cubic In1 Ir1 (#221), ε_biax = +2% in the (001) plane / PET-OMat-S (machine-learned potential) / volume 17.4 Å³/atom
InFeO3 (R-3) / SevenNet-0 (machine-learned potential) / volume 11.9 Å³/atom [lab value: InFeO3 (P63/mmc): volume 11.67 Å³/atom (296 K, diffraction)]
tetragonal ordered Al0.5Ga0.5N (#123) / WC / volume 8.9 Å³/atom
rhombohedral Ga1 O6 Sc3 (#146) / LDA / volume 10.8 Å³/atom
rhombohedral ordered Cd0.5Zn0.5S (#160), -0.8% uniaxial deformation along [0001] / r2SCAN / volume 22.3 Å³/atom
tetragonal Fe1 Pt3 (#123), ε_biax = +0.75% in the (001) plane / CHGNet 0.3.0 (machine-learned potential) / volume 14.8 Å³/atom [lab value: unstrained Fe1 Pt3 (Pm-3m): volume 14.42 Å³/atom (diffraction)]
tetragonal Co2 Fe5 Ni2 Pd1 (#123) / EAM (force field) (remark: doubtful: it relaxed to a cell whose proportions differ from the given one's by over 8%) / volume 11.8 Å³/atom
monoclinic ordered In0.75Al0.25Sb (#8), ε_biax = +2% in the (010) plane / PBEsol / volume 34.1 Å³/atom